Relaxed structures from a DFT study of Nb on As's site in As2Se3 (C2/m)

They can include metastable forms and reference structures, such as a clean host or a free molecule. Learned potentials proposed many of the starting structures, and made any amorphous part.

A periodic cell (As19NbSe30), relaxed in r2SCAN+rVV10 with forces of up to 0.17 eV/Å left:
50
Lattice="-0.8078 0 9.4708 6.8407 -9.333 0.0162 6.8407 9.333 0.0162" pbc="T T T"
Se 5.124 1.739 0.174
Se 5.096 -1.926 0.252
Se 4.98 5.625 0.336
Se 4.929 -5.669 0.388
Se 11.768 -0.029 0.359
As 2.875 1.726 1.242
As 9.488 -3.795 1.301
As 2.771 -1.872 1.263
As 9.431 -0.02 1.323
As 9.448 3.75 1.405
Se 7.114 -7.516 2.681
Se 6.999 -3.805 2.698
Se 6.964 -0.027 2.684
Se 6.958 3.771 2.667
Se 7.111 7.502 2.687
Se 3.406 -3.762 3.156
Se 10.15 -1.876 3.192
Se 3.526 -0.052 3.186
Se 10.161 1.858 3.207
Se 3.455 3.758 3.16
As 8.056 -5.665 4.035
As 7.913 -1.912 4.049
As 1.285 0.001 4.021
As 7.906 1.862 4.009
As 7.999 5.619 4.035
As 4.784 5.763 5.347
As 11.662 0.02 5.408
As 4.963 2.21 5.384
As 4.888 -5.656 5.496
As 4.967 -1.906 6.044
Se 9.4 -3.744 6.316
Se 2.579 -1.887 6.303
Se 9.405 0.003 6.287
Se 2.756 1.798 6.329
Se 9.437 3.686 6.311
Se 5.86 4.04 6.722
Se 5.808 -7.56 6.786
Se 5.98 0.542 6.751
Se 5.784 7.54 6.751
Se 5.801 -4.066 7.081
Nb 3.744 -0.232 7.86
As 3.293 -3.978 8.244
As 10.115 -1.86 8.181
As 10.075 1.759 8.203
As 3.368 3.797 8.175
Se 1.34 -0.039 9.032
Se 7.923 -5.688 9.148
Se 7.813 -1.889 9.136
Se 7.787 1.839 9.165
Se 7.794 5.571 9.223

A periodic cell (As19NbSe30, charge -2), relaxed in r2SCAN+rVV10 with forces of up to 0.10 eV/Å left:
50
Lattice="-0.8078 0 9.4708 6.8407 -9.333 0.0162 6.8407 9.333 0.0162" pbc="T T T"
Se 5.063 -1.805 0.155
Se 5.066 1.811 0.161
Se 5.027 -5.598 0.265
Se 11.902 -0.004 0.252
Se 5.031 5.597 0.272
As 9.611 -3.535 1.441
As 2.775 -1.894 1.364
As 2.78 1.91 1.364
As 9.621 3.52 1.434
As 9.761 -0.01 1.657
Se 7.002 -3.74 2.701
Se 6.976 0.006 2.672
Se 7.013 3.74 2.74
Se 7.315 -7.472 2.848
Se 7.318 7.472 2.855
Se 10.445 -1.836 3.127
Se 10.48 1.826 3.106
Se 3.598 -3.754 3.292
Se 3.713 0.003 3.265
Se 3.582 3.763 3.278
As 8.182 -5.586 4.184
As 7.376 -1.882 4.209
As 7.43 1.872 4.231
As 8.194 5.59 4.205
As 1.558 0 4.288
As 5.013 -1.956 5.16
As 5.073 1.944 5.198
As 4.729 -5.632 5.358
As 11.459 -0.004 5.406
As 4.75 5.621 5.375
Se 9.368 -3.717 6.312
Se 9.352 3.712 6.307
Se 2.363 -1.753 6.438
Se 9.23 -0.005 6.432
Se 2.372 1.767 6.435
Se 5.853 -3.815 6.625
Se 5.724 -7.54 6.666
Se 5.582 -0.004 6.726
Se 5.868 3.81 6.667
Se 5.732 7.537 6.67
Nb 3.149 0.007 7.96
As 3.31 -3.783 8.242
As 10.088 -1.826 8.191
As 10.082 1.8 8.178
As 3.315 3.785 8.232
Se 7.854 -1.948 9.229
Se 7.855 1.941 9.233
Se 7.896 -5.68 9.276
Se 7.896 5.686 9.278
Se 1.033 0.001 9.4

A periodic cell (As19NbSe30, charge -3, atomic moments summing to 0.7 μB), relaxed in r2SCAN+rVV10 with forces of up to 0.35 eV/Å left:
50
Lattice="-0.8078 0 9.4708 6.8407 -9.333 0.0162 6.8407 9.333 0.0162" pbc="T T T"
Se 5.062 -1.821 0.07
Se 5.065 1.819 0.065
Se 4.973 -5.576 0.285
Se 11.818 0 0.308
Se 4.981 5.581 0.28
As 2.787 -1.79 1.148
As 2.79 1.795 1.146
As 9.559 -3.832 1.349
As 9.47 -0.003 1.328
As 9.551 3.835 1.355
Se 7.103 -7.502 2.731
Se 7.031 -3.787 2.728
Se 7.049 -0.003 2.696
Se 7.026 3.785 2.731
Se 7.101 7.504 2.737
Se 3.566 -0.002 3.076
Se 3.476 -3.712 3.2
Se 10.246 -1.878 3.213
Se 10.244 1.878 3.214
Se 3.48 3.712 3.2
As 1.358 0.002 3.995
As 8.095 -5.664 4.081
As 8.008 -1.896 4.056
As 8.005 1.896 4.055
As 8.095 5.667 4.088
As 4.749 -5.545 5.401
As 11.684 0.003 5.425
As 4.751 5.545 5.395
As 4.967 -1.362 5.802
As 4.958 1.346 5.794
Se 9.441 0.002 6.234
Se 9.321 -3.727 6.299
Se 9.317 3.727 6.301
Se 2.291 -1.87 6.36
Se 2.306 1.871 6.357
Se 5.702 -7.444 6.782
Se 5.697 -3.859 6.836
Se 5.699 3.857 6.824
Se 5.698 7.449 6.782
Se 6.463 -0.003 7.191
Nb 3.693 -0.005 7.598
As 3.261 -3.699 7.997
As 3.274 3.697 7.993
As 10.139 -1.88 8.209
As 10.135 1.881 8.217
Se 1.274 0 8.999
Se 7.814 -5.627 9.181
Se 7.812 -1.91 9.241
Se 7.812 1.905 9.242
Se 7.807 5.625 9.182

A periodic cell (As19NbSe30, charge -1, atomic moments summing to 0.7 μB), relaxed in r2SCAN+rVV10 with forces of up to 0.10 eV/Å left:
50
Lattice="-0.8078 0 9.4708 6.8407 -9.333 0.0162 6.8407 9.333 0.0162" pbc="T T T"
Se 5.055 -1.842 0.193
Se 5.062 1.79 0.168
Se 5.019 -5.583 0.34
Se 5.014 5.615 0.327
Se 11.786 -0.001 0.356
As 2.749 1.879 1.103
As 2.717 -1.848 1.154
As 9.538 -3.826 1.3
As 9.466 -0.044 1.319
As 9.541 3.787 1.417
Se 7.028 -7.426 2.623
Se 7.032 3.746 2.649
Se 7.054 7.493 2.631
Se 6.988 -3.752 2.686
Se 6.983 -0.014 2.723
Se 3.398 0.031 3.109
Se 3.424 3.758 3.101
Se 3.428 -3.707 3.201
Se 10.199 -1.866 3.201
Se 10.203 1.873 3.236
As 1.179 0.034 3.933
As 8.019 -5.615 3.985
As 8.015 5.645 4.005
As 7.972 -1.89 4.06
As 7.968 1.882 4.058
As 4.818 -5.57 5.437
As 11.702 0.031 5.446
As 4.716 1.036 5.458
As 4.968 5.623 5.465
As 4.751 -1.577 5.809
Se 9.504 -3.734 6.29
Se 2.395 -1.891 6.314
Se 9.443 0.02 6.301
Se 9.4 3.738 6.331
Se 2.62 1.851 6.358
Se 5.788 -7.459 6.788
Se 5.864 3.897 6.825
Se 5.802 7.569 6.829
Se 5.761 -3.847 6.883
Se 6.201 0.256 7.333
Nb 3.619 -0.103 7.727
As 10.117 -1.844 8.143
As 3.578 3.811 8.103
As 3.391 -3.864 8.189
As 10.122 1.846 8.222
Se 1.231 -0.019 8.999
Se 7.905 -5.606 9.089
Se 7.799 -1.84 9.128
Se 7.834 1.935 9.234
Se 7.832 5.608 9.197

A periodic cell (As39NbSe60, charge -4), relaxed in r2SCAN+rVV10:
100
Lattice="-13.6814 0 -0.0324 -6.0329 9.333 -9.487 -6.0329 -9.333 -9.487" pbc="T T T"
Se -13.819 0.003 -18.679
As -16.207 0.012 -17.643
Se -18.588 0.011 -16.328
Se -11.785 -1.885 -16.169
Se -11.795 1.89 -16.189
Se -22.255 0 -15.912
Se -15.418 -1.858 -15.81
Se -15.415 1.871 -15.803
As -17.648 -1.867 -14.878
As -10.753 0.002 -14.86
As -17.654 1.898 -14.883
As -10.686 -3.702 -14.769
As -10.722 3.722 -14.808
As -14.168 -3.759 -13.666
As -14.108 0.005 -13.668
As -14.173 3.757 -13.667
As -20.556 -1.235 -13.376
As -20.56 1.21 -13.392
Se -9.447 -5.641 -12.763
Se -9.449 5.645 -12.756
Se -16.378 -3.748 -12.681
Se -16.312 0.006 -12.726
Se -16.381 3.762 -12.681
Se -9.816 -1.862 -12.59
Se -9.81 1.867 -12.588
Se -13.092 -5.585 -12.308
Se -13.171 1.897 -12.256
Se -13.09 5.591 -12.303
Se -13.178 -1.877 -12.247
Se -19.947 -3.98 -12.119
Se -19.942 3.965 -12.138
Se -19.278 0.001 -11.754
Nb -8.282 -0.001 -11.521
As -8.615 -3.669 -11.105
As -8.617 3.652 -11.123
As -8.669 -7.473 -10.75
As -15.542 -5.614 -10.802
As -15.524 -1.888 -10.847
As -15.527 1.896 -10.837
As -15.539 5.611 -10.798
As -8.659 7.454 -10.747
Se -10.79 0.005 -10.046
Se -11.022 -7.462 -9.826
Se -17.86 -5.602 -9.829
Se -11.05 -3.702 -9.818
Se -17.881 -1.936 -9.759
Se -17.871 1.946 -9.75
Se -11.043 3.709 -9.813
Se -17.854 5.596 -9.824
Se -11.011 7.453 -9.816
Se -7.751 -1.799 -9.527
Se -7.747 1.801 -9.539
Se -14.662 -7.457 -9.171
Se -7.845 -5.592 -9.193
Se -14.635 -3.718 -9.209
Se -14.655 0.004 -9.24
Se -14.626 3.727 -9.207
Se -7.826 5.599 -9.181
Se -14.662 7.466 -9.167
As -10.053 -1.809 -8.479
As -10.052 1.821 -8.487
As -17.001 -7.458 -8.173
As -10.134 -5.5 -8.243
As -16.97 -3.75 -8.162
As -17.003 0.005 -8.237
As -10.113 5.518 -8.233
As -16.997 7.469 -8.175
As -16.963 3.769 -8.148
Se -12.57 -1.829 -6.87
Se -12.558 1.843 -6.87
Se -12.639 -5.571 -6.751
Se -5.739 -3.742 -6.767
Se -5.774 0.006 -6.797
Se -12.626 5.59 -6.753
Se -5.716 3.755 -6.748
Se -16.217 -1.859 -6.384
Se -16.212 1.859 -6.374
Se -16.174 -5.666 -6.332
Se -9.351 -3.734 -6.349
Se -9.294 0.001 -6.283
Se -9.339 3.741 -6.325
Se -16.156 5.674 -6.323
As -11.601 -3.676 -5.48
As -11.548 0.006 -5.49
As -11.596 3.696 -5.476
As -4.77 -1.858 -5.421
As -4.759 1.871 -5.408
As -8.073 -1.848 -4.177
As -8.078 1.843 -4.184
As -14.791 -3.705 -4.119
As -14.864 -0.007 -4.141
As -14.786 3.694 -4.115
Se -10.278 -1.857 -3.179
Se -3.43 -0.001 -3.211
Se -10.278 1.862 -3.18
Se -13.853 -1.804 -2.779
Se -7.038 0 -2.814
Se -13.861 1.789 -2.777
As -9.518 -0.001 -1.329
Se -11.829 -0.004 -0.371

A periodic cell (As39NbSe60, charge +2), relaxed in r2SCAN+rVV10:
100
Lattice="-13.6814 0 -0.0324 -6.0329 9.333 -9.487 -6.0329 -9.333 -9.487" pbc="T T T"
Se -13.889 0.002 -18.637
As -16.235 0.002 -17.665
Se -11.854 -1.858 -16.254
Se -11.858 1.863 -16.254
Se -18.695 0 -16.245
Se -15.448 -1.871 -15.825
Se -22.295 0.003 -15.812
Se -15.457 1.876 -15.826
As -10.881 -3.739 -14.892
As -17.683 -1.868 -14.88
As -10.86 0.003 -14.887
As -17.694 1.87 -14.885
As -10.885 3.743 -14.893
As -20.964 -1.917 -13.693
As -20.968 1.921 -13.694
As -14.066 -3.733 -13.578
As -14.111 0.001 -13.599
As -14.07 3.734 -13.576
Se -16.323 -3.739 -12.712
Se -16.351 0.001 -12.692
Se -16.325 3.741 -12.703
Se -9.502 -5.603 -12.636
Se -9.461 -1.832 -12.606
Se -9.463 1.833 -12.606
Se -9.507 5.605 -12.635
Se -19.942 -3.757 -12.314
Se -19.942 3.761 -12.315
Se -13.096 -5.603 -12.211
Se -13.107 -1.853 -12.211
Se -20.057 0.001 -12.241
Se -13.107 1.854 -12.21
Se -13.096 5.602 -12.211
As -8.714 -7.508 -10.798
As -15.559 -5.605 -10.816
As -8.739 -3.844 -10.822
As -15.564 -1.861 -10.822
Nb -8.736 -0.002 -10.804
As -15.564 1.866 -10.825
As -8.738 3.838 -10.826
As -15.558 5.6 -10.815
As -8.715 7.505 -10.799
Se -10.991 0.002 -9.865
Se -11.063 -7.48 -9.833
Se -17.907 -5.602 -9.831
Se -11.054 -3.74 -9.821
Se -17.918 -1.871 -9.831
Se -17.917 1.877 -9.83
Se -11.051 3.743 -9.817
Se -17.905 5.602 -9.828
Se -11.062 7.48 -9.832
Se -7.836 -1.823 -9.262
Se -7.837 1.826 -9.265
Se -14.692 -7.461 -9.192
Se -7.861 -5.612 -9.172
Se -14.695 -3.718 -9.204
Se -14.699 0 -9.204
Se -14.693 3.72 -9.204
Se -7.861 5.614 -9.175
Se -14.689 7.463 -9.191
As -17.028 -7.464 -8.218
As -10.21 -5.652 -8.202
As -17.038 -3.716 -8.233
As -10.146 -1.935 -8.158
As -17.034 0.003 -8.214
As -17.036 3.722 -8.229
As -10.208 5.657 -8.201
As -17.026 7.469 -8.215
As -10.145 1.945 -8.149
Se -12.662 -5.604 -6.776
Se -5.829 -3.736 -6.786
Se -12.593 -1.876 -6.784
Se -5.84 0.003 -6.801
Se -12.592 1.882 -6.779
Se -5.825 3.74 -6.787
Se -12.657 5.607 -6.768
Se -9.437 -3.717 -6.358
Se -9.428 3.72 -6.357
Se -16.269 -5.603 -6.291
Se -16.283 -1.859 -6.342
Se -9.381 0 -6.31
Se -16.279 1.861 -6.339
Se -16.263 5.607 -6.291
As -11.662 -3.749 -5.384
As -4.851 -1.859 -5.423
As -11.602 0.003 -5.377
As -4.846 1.861 -5.422
As -11.652 3.756 -5.379
As -14.925 -3.707 -4.165
As -14.919 3.709 -4.166
As -8.065 -1.861 -4.112
As -14.905 0.002 -4.147
As -8.062 1.859 -4.112
Se -10.308 -1.866 -3.197
Se -3.464 0.001 -3.167
Se -10.305 1.865 -3.199
Se -13.908 -1.859 -2.778
Se -13.907 1.86 -2.777
Se -7.07 -0.002 -2.742
As -9.525 -0.005 -1.328
Se -11.867 0 -0.336

A periodic cell (As39NbSe60), relaxed in r2SCAN+rVV10:
100
Lattice="-13.6814 0 -0.0324 -6.0329 9.333 -9.487 -6.0329 -9.333 -9.487" pbc="T T T"
Se -13.845 -0.021 -18.689
As -16.121 0.117 -17.521
Se -11.789 1.848 -16.271
Se -11.821 -1.857 -16.232
Se -18.714 -0.014 -16.242
Se -15.319 1.854 -15.93
Se -15.4 -1.837 -15.762
Se -22.237 0.012 -15.84
As -10.849 -3.744 -14.868
As -10.786 0.004 -14.879
As -10.821 3.732 -14.894
As -17.635 -1.844 -14.841
As -18.206 1.869 -14.723
As -20.581 1.904 -13.817
As -20.979 -1.916 -13.701
As -14.06 -3.726 -13.587
As -14.115 -0.005 -13.583
As -14.085 3.733 -13.589
Se -9.516 -5.627 -12.67
Se -16.317 -3.734 -12.709
Se -9.493 -1.825 -12.657
Se -9.499 5.574 -12.685
Se -16.346 0.009 -12.642
Se -16.314 3.71 -12.645
Se -9.627 1.781 -12.5
Se -19.949 -3.737 -12.321
Se -19.912 3.762 -12.285
Se -13.079 -5.604 -12.236
Se -13.088 -1.849 -12.223
Se -20.095 0.014 -12.227
Se -13.124 1.845 -12.172
Se -13.082 5.585 -12.24
Nb -8.881 0.104 -10.924
As -8.712 -7.483 -10.787
As -15.527 -5.61 -10.807
As -8.746 -3.797 -10.762
As -15.571 -1.844 -10.804
As -15.535 1.865 -10.832
As -8.776 3.747 -10.841
As -15.548 5.572 -10.81
As -8.751 7.502 -10.782
Se -11.006 -7.466 -9.763
Se -17.878 -5.611 -9.845
Se -11.057 -3.692 -9.82
Se -17.907 -1.864 -9.845
Se -17.916 1.886 -9.82
Se -17.883 5.601 -9.836
Se -11.068 7.43 -9.848
Se -11.075 -0.038 -9.721
Se -11.073 3.741 -9.735
Se -7.871 -1.826 -9.324
Se -7.863 1.799 -9.294
Se -14.653 -7.465 -9.208
Se -7.806 -5.584 -9.204
Se -14.683 -3.729 -9.182
Se -14.7 -0.023 -9.169
Se -14.679 3.722 -9.181
Se -7.872 5.593 -9.221
Se -14.66 7.456 -9.184
As -10.223 5.679 -8.252
As -17.013 -7.464 -8.206
As -17.011 -3.739 -8.219
As -10.182 -1.935 -8.249
As -17.036 -0.003 -8.207
As -17.029 3.704 -8.233
As -16.983 7.476 -8.213
As -10.148 1.92 -8.071
As -10.078 -5.742 -8.014
Se -12.672 -5.591 -6.762
Se -5.812 -3.743 -6.76
Se -5.827 -0.003 -6.769
Se -5.804 3.736 -6.764
Se -12.571 -1.903 -6.725
Se -12.556 1.884 -6.73
Se -12.619 5.631 -6.721
Se -16.228 -5.601 -6.359
Se -16.255 1.856 -6.361
Se -9.357 -3.786 -6.251
Se -16.265 -1.869 -6.347
Se -9.343 -0.009 -6.266
Se -9.393 3.727 -6.305
Se -16.235 5.611 -6.276
As -4.824 -1.867 -5.397
As -4.808 1.862 -5.392
As -11.595 -3.766 -5.344
As -11.561 -0.024 -5.335
As -11.603 3.774 -5.326
As -14.917 -3.727 -4.171
As -14.934 3.715 -4.165
As -8.059 -1.88 -4.14
As -14.903 -0.011 -4.144
As -8.068 1.852 -4.148
Se -10.295 -1.884 -3.2
Se -3.466 -0.002 -3.176
Se -10.292 1.858 -3.176
Se -13.907 -1.876 -2.788
Se -7.054 -0.007 -2.773
Se -13.886 1.855 -2.806
As -9.489 -0.004 -1.322
Se -11.834 -0.015 -0.344

A periodic cell (As39NbSe60, charge -2), relaxed in r2SCAN+rVV10:
100
Lattice="-13.6814 0 -0.0324 -6.0329 9.333 -9.487 -6.0329 -9.333 -9.487" pbc="T T T"
Se -13.937 0.002 -18.631
As -16.248 -0.022 -17.65
Se -11.921 -1.909 -16.311
Se -11.923 1.935 -16.332
Se -18.724 0.004 -16.214
Se -22.435 -0.011 -15.95
Se -15.49 -1.853 -15.792
Se -15.477 1.854 -15.811
As -10.877 -3.75 -14.953
As -10.945 -0.01 -14.98
As -10.89 3.756 -14.956
As -17.695 1.876 -14.859
As -17.718 -1.876 -14.845
As -14.14 -3.737 -13.648
As -14.102 -0.003 -13.626
As -20.967 1.006 -13.646
As -14.09 3.733 -13.625
As -21.001 -1.54 -13.132
Se -9.497 -5.616 -12.669
Se -16.364 -3.726 -12.672
Se -9.665 -1.884 -12.699
Se -16.318 0.028 -12.653
Se -9.427 5.594 -12.687
Se -9.375 1.841 -12.637
Se -16.307 3.727 -12.642
Se -13.107 -5.586 -12.288
Se -13.119 -1.876 -12.264
Se -13.047 1.863 -12.277
Se -13.077 5.597 -12.284
Se -19.899 3.932 -12.203
Se -19.963 -3.938 -12.065
Se -19.546 0.627 -11.77
Nb -8.378 -0.09 -11.272
As -8.419 3.776 -10.902
As -8.788 -7.493 -10.802
As -15.565 -5.602 -10.827
As -8.637 -3.829 -10.836
As -15.563 -1.854 -10.841
As -15.461 1.894 -10.75
As -15.521 5.602 -10.831
As -8.748 7.459 -10.812
Se -10.829 -0.024 -9.971
Se -17.9 -5.574 -9.879
Se -11.024 3.702 -9.851
Se -17.858 5.547 -9.857
Se -11.066 7.438 -9.851
Se -11.095 -7.466 -9.836
Se -11.092 -3.715 -9.784
Se -17.883 -1.813 -9.841
Se -17.758 1.945 -9.72
Se -7.79 -1.846 -9.335
Se -7.791 1.788 -9.33
Se -14.721 -7.47 -9.181
Se -7.894 -5.586 -9.169
Se -14.69 -3.742 -9.192
Se -14.62 -0.025 -9.178
Se -14.574 3.772 -9.158
Se -7.833 5.604 -9.158
Se -14.714 7.498 -9.175
As -10.105 1.856 -8.392
As -10.115 -1.828 -8.323
As -17.074 7.43 -8.273
As -17.07 -7.441 -8.231
As -10.242 -5.551 -8.191
As -17.006 -3.742 -8.225
As -16.949 0.002 -8.191
As -10.194 5.508 -8.245
As -16.886 3.775 -8.134
Se -5.762 3.704 -6.854
Se -12.674 -5.593 -6.751
Se -5.827 -3.716 -6.789
Se -12.604 -1.844 -6.809
Se -5.781 0.002 -6.799
Se -12.632 1.848 -6.789
Se -12.67 5.6 -6.747
Se -16.294 -5.625 -6.395
Se -9.403 -3.765 -6.328
Se -16.245 -1.9 -6.344
Se -9.338 -0.007 -6.285
Se -16.221 1.877 -6.298
Se -9.392 3.742 -6.347
Se -16.269 5.701 -6.327
As -11.644 -3.7 -5.423
As -4.789 -1.869 -5.406
As -11.588 0.011 -5.431
As -4.805 1.867 -5.425
As -11.636 3.703 -5.438
As -8.088 -1.851 -4.189
As -8.09 1.86 -4.181
As -14.778 -3.678 -4.088
As -14.882 0.018 -4.124
As -14.854 3.746 -4.077
Se -10.297 -1.894 -3.195
Se -3.477 -0.006 -3.173
Se -10.311 1.877 -3.214
Se -7.065 0.002 -2.818
Se -13.91 1.833 -2.767
Se -13.886 -1.767 -2.745
As -9.551 0.004 -1.342
Se -11.884 -0.006 -0.432

A periodic cell (As39NbSe60, charge -4), relaxed in r2SCAN+rVV10:
100
Lattice="-13.6814 0 -0.0324 -6.0329 9.333 -9.487 -6.0329 -9.333 -9.487" pbc="T T T"
Se -13.82 0.007 -18.683
As -16.205 0.004 -17.638
Se -18.579 -0.001 -16.314
Se -11.781 -1.876 -16.163
Se -11.792 1.888 -16.184
Se -22.246 0.006 -15.901
Se -15.4 -1.86 -15.809
Se -15.405 1.87 -15.81
As -17.637 -1.883 -14.864
As -17.643 1.888 -14.868
As -10.697 -3.71 -14.77
As -10.746 0.007 -14.847
As -10.722 3.722 -14.799
As -14.174 -3.758 -13.679
As -14.105 0.004 -13.678
As -14.168 3.758 -13.672
As -20.535 -1.246 -13.362
As -20.54 1.238 -13.371
Se -9.462 -5.642 -12.765
Se -9.463 5.64 -12.761
Se -16.39 -3.754 -12.689
Se -16.315 0.006 -12.741
Se -16.387 3.76 -12.688
Se -9.814 -1.856 -12.605
Se -9.8 1.874 -12.6
Se -13.096 -5.579 -12.313
Se -13.181 -1.883 -12.251
Se -13.176 1.889 -12.256
Se -13.095 5.581 -12.304
Se -19.963 -3.958 -12.164
Se -19.968 3.95 -12.171
Se -19.266 0.002 -11.749
Nb -8.271 0.002 -11.531
As -8.626 -3.661 -11.116
As -8.63 3.655 -11.124
As -15.532 -1.886 -10.853
As -8.67 -7.471 -10.751
As -15.545 -5.611 -10.805
As -15.531 1.895 -10.841
As -15.547 5.613 -10.799
As -8.663 7.461 -10.748
Se -10.791 0.006 -10.058
Se -11.018 -7.458 -9.821
Se -17.857 -5.594 -9.829
Se -11.057 -3.701 -9.809
Se -17.883 -1.934 -9.752
Se -17.88 1.94 -9.755
Se -11.054 3.708 -9.808
Se -17.859 5.598 -9.82
Se -11.013 7.454 -9.812
Se -7.754 -1.8 -9.546
Se -7.748 1.799 -9.545
Se -14.665 -7.455 -9.175
Se -7.838 -5.579 -9.2
Se -14.639 -3.715 -9.213
Se -14.653 0.005 -9.249
Se -14.634 3.723 -9.21
Se -7.825 5.598 -9.192
Se -14.662 7.464 -9.173
As -10.057 -1.809 -8.486
As -10.052 1.819 -8.491
As -16.998 -7.459 -8.171
As -10.123 -5.505 -8.236
As -16.969 -3.753 -8.158
As -16.997 0.002 -8.23
As -16.967 3.765 -8.151
As -10.112 5.514 -8.236
As -16.996 7.474 -8.17
Se -12.563 -1.821 -6.846
Se -5.77 0.004 -6.788
Se -12.556 1.837 -6.841
Se -12.633 -5.572 -6.74
Se -5.735 -3.747 -6.745
Se -5.718 3.752 -6.734
Se -12.621 5.58 -6.74
Se -16.211 -1.861 -6.368
Se -16.205 1.861 -6.368
Se -16.17 -5.669 -6.323
Se -9.342 -3.735 -6.34
Se -9.278 0.003 -6.273
Se -9.332 3.739 -6.328
Se -16.159 5.673 -6.324
As -11.595 -3.679 -5.462
As -11.537 0.004 -5.464
As -11.589 3.691 -5.456
As -4.765 -1.863 -5.402
As -4.757 1.867 -5.393
As -8.077 -1.844 -4.195
As -8.084 1.844 -4.203
As -14.805 -3.705 -4.133
As -14.859 -0.003 -4.142
As -14.802 3.705 -4.137
Se -10.284 -1.857 -3.188
Se -3.43 -0.003 -3.202
Se -10.288 1.859 -3.188
Se -13.859 -1.806 -2.786
Se -7.04 -0.001 -2.826
Se -13.86 1.804 -2.79
As -9.525 0.001 -1.333
Se -11.829 0 -0.375

A periodic cell (As39NbSe60, charge -3, atomic moments summing to 0.7 μB), relaxed in r2SCAN+rVV10:
100
Lattice="-13.6814 0 -0.0324 -6.0329 9.333 -9.487 -6.0329 -9.333 -9.487" pbc="T T T"
Se -13.935 0.035 -18.629
As -16.226 0.007 -17.646
Se -11.929 2.053 -16.433
Se -18.728 0.023 -16.207
Se -11.881 -1.975 -16.147
Se -22.449 0.006 -15.952
Se -15.476 1.869 -15.852
Se -15.488 -1.819 -15.832
As -10.981 3.745 -15.005
As -10.814 -3.854 -14.9
As -17.694 1.892 -14.883
As -17.705 -1.858 -14.844
As -10.842 -0.207 -14.741
As -14.137 -3.733 -13.65
As -14.08 0.023 -13.624
As -20.925 1.06 -13.639
As -14.034 3.751 -13.591
As -21.06 -1.417 -13.19
Se -9.815 -1.764 -12.894
Se -9.47 -5.61 -12.72
Se -16.363 -3.701 -12.69
Se -16.3 0.049 -12.658
Se -9.368 1.868 -12.657
Se -9.417 5.604 -12.68
Se -16.273 3.727 -12.643
Se -13.101 -5.559 -12.31
Se -13.011 1.864 -12.263
Se -13.065 5.608 -12.269
Se -13.132 -1.853 -12.25
Se -19.885 3.925 -12.197
Se -19.933 -3.957 -12.068
Se -19.551 0.48 -11.771
Nb -8.447 -0.108 -11.248
As -15.575 -1.855 -10.857
As -8.417 3.755 -10.924
As -8.81 -7.483 -10.845
As -15.557 -5.624 -10.771
As -8.475 -3.766 -10.8
As -15.53 5.618 -10.841
As -8.744 7.435 -10.802
As -15.447 1.898 -10.744
Se -11.108 -7.429 -9.885
Se -17.897 -5.553 -9.881
Se -10.868 -0.022 -9.945
Se -17.848 5.542 -9.855
Se -11.059 7.416 -9.855
Se -11.109 -3.658 -9.775
Se -17.886 -1.81 -9.846
Se -17.744 1.949 -9.754
Se -11.012 3.68 -9.84
Se -7.791 1.775 -9.354
Se -7.772 -1.846 -9.312
Se -14.723 -7.468 -9.184
Se -7.888 -5.546 -9.198
Se -14.692 -3.733 -9.173
Se -14.624 -0.026 -9.169
Se -14.568 3.778 -9.152
Se -7.824 5.613 -9.143
Se -14.738 7.523 -9.143
As -10.096 1.854 -8.395
As -10.153 -1.864 -8.319
As -17.226 -7.449 -8.164
As -10.273 -5.52 -8.248
As -17.013 -3.751 -8.218
As -16.95 -0.007 -8.197
As -10.182 5.524 -8.246
As -17.089 7.431 -8.224
As -16.877 3.768 -8.149
Se -12.674 -5.587 -6.761
Se -5.838 -3.647 -6.808
Se -12.576 -1.825 -6.772
Se -5.78 0.016 -6.782
Se -12.602 1.854 -6.751
Se -5.744 3.669 -6.836
Se -12.657 5.616 -6.733
Se -16.342 -5.618 -6.378
Se -9.402 -3.768 -6.345
Se -16.245 -1.886 -6.347
Se -16.189 1.867 -6.31
Se -9.367 3.762 -6.325
Se -16.221 5.681 -6.338
Se -9.308 0 -6.212
As -11.623 -3.7 -5.406
As -4.81 -1.86 -5.418
As -11.562 0.03 -5.371
As -4.762 1.86 -5.4
As -11.61 3.724 -5.415
As -8.125 -1.822 -4.205
As -8.117 1.864 -4.195
As -14.775 -3.691 -4.085
As -14.876 0.003 -4.127
As -14.833 3.734 -4.088
Se -10.323 -1.903 -3.203
Se -3.471 -0.009 -3.166
Se -10.326 1.897 -3.2
Se -7.098 0.009 -2.823
Se -13.907 1.811 -2.767
Se -13.874 -1.781 -2.744
As -9.569 0.053 -1.268
Se -11.926 0.002 -0.39
